Ba2SrW2O9 (space group R-3m)
functional: DFT (PBEsol)
remark: doubtful
hole effective mass mh* harmonically averaged over directions: 1.549 m₀

Ca2Sn3O8 (space group C2/m), +1% uniaxial strain along [010]
functional: r2SCAN meta-GGA
ε(0): 9.1

ordered PbSe0.6Te0.4 (space group Immm)
functional: r2SCAN meta-GGA
remark: without LO-TO splitting
highest Γ-point phonon frequency: 139 cm-1

ZnSnAs2 (space group R3m)
functional: PET-OMat-S (machine-learned potential)
cell volume per atom: 26.4 A^3/atom
lab value: ZnSnAs2 (I-42d): volume = 25.04 Å³/atom (diffraction)

Mg2Sn2Se3Te (space group Cm)
functional: r2SCAN meta-GGA
hole effective mass mh* harmonically averaged over directions: 0.236 m₀

CaMgPtGaO6 (space group R3)
functional: MACE-MPA-0 (machine-learned potential)
cell volume per atom: 11.4 A^3/atom

Rb2AuBr (space group R-3m)
functional: HSE06 hybrid DFT
calculated Eg: 3.24 eV

Rh2ZnAl (space group Fm-3m), -1% uniaxial strain along [001]
functional: DFT-LDA
density of states within about 0.2 eV of the Fermi energy: 0.271 states/eV per atom
mean magnitude of the group velocity on the Fermi surface: 7.883 10⁵ m/s
E(ε) − E(0): 0.923 meV atom⁻¹
uniaxial normal stress (compression negative): -2.434 GPa

AgZnGaSe3 (space group Cm)
functional: HSE06 hybrid DFT
calculated Eg (direct): 1.138 eV

sodium tellurate (space group I4/mmm)
functional: r2SCAN meta-GGA
calculated density: 4.362 g cm⁻³
average nearest-neighbor distance: 1.988 Å
lattice parameter along the a axis: 3.884 Å
cell parameter along the c axis: 11.99 Å
mean Na-site bond distance (CN = 9): 2.679 Å
lab value: Na2TeO4 (orthorhombic, Pbcn): density = 4.28 g/cm³ (measured density)

PtIrGe2 (space group Pmc21)
functional: r2SCAN meta-GGA
enthalpy of formation: -0.46 eV/atom

VWS4 (space group Amm2), fixed NbWS4 cell
functional: DFT-LDA
density of states within about 0.2 eV of the Fermi energy: 0.425 states/eV per atom
spin polarization P close to the Fermi level: -33.57 %
largest on-site spin moment: 0.519 μB